compound; symmetry; system; functional; remark; highest-frequency Γ mode without LO–TO splitting [cm^-1]; measured
TeSe3; #123; uniaxial strain ε = +1.6% along [001]; GGA-PBEsol; without LO-TO splitting; 171; -
HfNbC2; #123; -; GGA-PBE; without LO-TO splitting; 612; -
ordered Mg0.5Zn0.5O; #26; -; PET-OMat-S+D3(BJ) (machine-learned potential); without LO-TO splitting; 554; -
PtFe4; I4/mmm; -; GGA-PBEsol; without LO-TO splitting; 289; -
Sc2BiAlO6; #146; -; MACE-MPA-0+D3(BJ) (machine-learned potential); without LO-TO splitting; 675; -
molybdenum monophosphide; #187; -; DFT-LDA; without LO-TO splitting; 422; highest zone-centre phonon 409 cm⁻¹ (single crystal, Raman at room temperature)
germanium(IV) selenide; #164; -; DFT-LDA; without LO-TO splitting; 274; -
TlI; -; sheet, +1% biaxial strain in its plane; SevenNet-0 (machine-learned potential); without LO-TO splitting; 79; -
Ba2TiSnO6; #225; -; PET-OMat-S (machine-learned potential); without LO-TO splitting; 710; -
zinc silicon nitride; #187; -; PBE+D3(BJ); without LO-TO splitting; 720; -
ordered GaP0.5As0.5; #115; keeping the In2PAs lattice; GGA-PBE; without LO-TO splitting; 238; -
Cd2AsCl; P3m1; -; PBE+D3(BJ); without LO-TO splitting; 209; -